Computed values

compound  symmetry  case  method  remark  result  experiment
NaSrAlH6  F-43m  +1.5% shear strain between [001] and [110]  r²SCAN+D4  -  lowest optical phonon frequency at Γ (imaginary shown as negative) 83.95 cm⁻¹; average high-frequency dielectric constant 3.590; directionally averaged long-wavelength refractive index 1.895  -
Ti6PtAl  #200  -  r2SCAN meta-GGA  -  λep 0.719; electron MFP at room temperature 1.605 nm  -
InGaSe2  #15  -  GW (G₀W₀@r²SCAN)  -  calculated bandgap energy 1.14 eV  -
V7Ir  #139  -  PET-OMat-S (machine-learned potential)  -  volume 13.4 Å³ per atom  -
Ag4IrCu  #97  on the lattice of Mg4IrCu  GGA-PBEsol  -  c-axis resistivity–mean free path product 19.20 10⁻¹⁶ Ω m²  -
KZnP  #129  -  r²SCAN0  -  calculated lowest direct band-gap energy E_dir 2.048 eV  -
LiMgGaO3  Imm2  -  r2SCAN meta-GGA  -  volume 8.8 Å³ per atom  -
Ti2MoPt  Fm-3m  -  GGA-PBEsol  without LO-TO splitting  highest Γ-point phonon frequency 268 cm⁻¹  -
Rb5LiO6  #44  -  GGA-PBEsol  -  ε(0) 6.0  -
GaN  P42/mnm  at 4 GPa  r2SCAN meta-GGA  without LO-TO splitting  highest Γ-point phonon frequency 772 cm⁻¹  GaN (F-43m) at ambient pressure: highest zone-centre phonon 552 cm⁻¹
NaLiMgTe2  P3m1  -  r²SCAN+D3(BJ)  -  electron effective mass 0.21 m₀  -
LiLuNiSn  #216  +2% biaxial strain in the (001) plane  HSE06 hybrid DFT  -  lowest optical phonon frequency at Γ (imaginary shown as negative) 134.5 cm⁻¹  -
SrAl2Te4  #66  -  GGA-PBEsol  -  compression modulus 27 GPa  -
Li2InI3  #115  at 4 GPa  r²SCAN+D3(BJ)-ATM  -  lowest optical phonon frequency at Γ (imaginary shown as negative) 20.95 cm⁻¹; average high-frequency dielectric constant 4.845; directionally averaged long-wavelength refractive index 2.201; extraordinary minus ordinary refractive index -0.136  -
AgNi2AlO4  #121  +1.2% biaxial strain in the (110) plane  r2SCAN meta-GGA  -  volume 11.6 Å³ per atom  -
VCr2S6  #162  -  HSE06 hybrid DFT  -  calculated bandgap energy 0.00 eV  -
MgTa2Zr  #99  -  DFT-LDA  -  DOS within ~0.2 eV of EF 0.971 states/eV per atom  -
InGa2Sb3  #119  at 2 GPa  r2SCAN meta-GGA  -  a 4.380 Å; unit cell dimension c 18.64 Å; density 5.755 g cm⁻³; mean nearest-neighbor separation 2.663 Å; min. Ga–1NN distance 2.640 Å; d_max from Ga to its first coordination shell 2.646 Å  -
AgCuAsO4  #82  +1.5% shear strain between [100] and [001]  HSE06 hybrid DFT  doubtful: it relaxed to a cell whose proportions differ from the given one's by over 8%  max. atomic spin moment ms 0.789 μ_B; E_strained − E_unstrained 0.197 meV atom⁻¹; shear stress component 0.290 GPa  -
MoRh  #11  on the lattice of TaRh  HSE06 hybrid DFT  -  DOS within ~0.2 eV of EF 0.719 states/eV per atom; ⟨vF⟩ 5.341 10⁵ m/s  -
VMo  #35  on the lattice of NbMo  mBEEF  -  DOS within ~0.2 eV of EF 1.118 states/eV per atom  -
Au5Ag  #65  +0.5% uniaxial strain along [010]  BEEF-vdW  -  volume 18.6 Å³ per atom  -
CSi3  #187  +2.25% biaxial strain in the (0001) plane  SCAN+rVV10  -  volume 15.3 Å³ per atom  -
FrCs3I4  Cmmm  -  r2SCAN meta-GGA  -  electron effective mass 0.35 m₀  -
BaSrCu2P2  P-3m1  -  r²SCAN+D4+SOC  -  volume 21.7 Å³ per atom  -
BeZnPb2P2As2  #1  -  PET-OMat-S (machine-learned potential)  -  polycrystalline shear modulus in the Voigt-Reuss-Hill approximation 31.13 GPa; E_Hill 78.65 GPa; ν (Hill average) 0.263; vL (polycrystal) 4.016 km/s; transverse acoustic velocity vT in polycrystalline form 2.276 km/s; Debye temperature from elastic constants 260.5 K  -
AuBiO2  C2/m  -  r²SCAN+D4  doubtful: it includes the strain energy of another functional's geometry  ΔEf -0.79 eV per atom  -
NaInZrSe3  #11  -  r²SCAN0  -  volume 26.1 Å³ per atom  -
ScAgSnS3  #36  -  r2SCAN meta-GGA  -  volume 22.6 Å³ per atom  -
CaSc2ZrO6  #146  +2.4% shear strain between [11-20] and [0001]  r2SCAN meta-GGA  -  E_strained − E_unstrained 1.678 meV atom⁻¹; shear stress component 1.791 GPa  -
Ag2CdSiSe2Te2  #42  -  PET-MAD-S 1.6 (machine-learned potential)  -  polycrystalline shear modulus in the Voigt-Reuss-Hill approximation 14.50 GPa; E_Hill 39.47 GPa; ν (Hill average) 0.361; vL (polycrystal) 3.458 km/s; transverse acoustic velocity vT in polycrystalline form 1.611 km/s; Debye temperature from elastic constants 176.6 K  -
LiHfPtAl  #216  -  GGA-PBEsol  -  elastic stiffness c44 116.0 GPa; ν (Hill average) 0.260; vL (polycrystal) 4.867 km/s; transverse acoustic velocity vT in polycrystalline form 2.773 km/s; Debye temperature from elastic constants 369.6 K  -